DFT results

| Crystal | Space group | Case | experimental value | Functional | V/N [Å3/atom] |
|---|---|---|---|---|---|
| beta-MoSi2 | P6222 | +3% uniaxial strain along [0001] | unstrained MoSi2 (I4/mmm): volume 13.42 Å³/atom (diffraction) | HSE06 | 13.4 |
| Hf3Si2 | P4/mbm | - | - | optB88-vdW | 18.2 |
| Ta2Cr3C2N3 | P3m1 | - | - | r2SCAN | 9.4 |
| AuSeO3 | P21/m | - | - | PBEsol | 13.3 |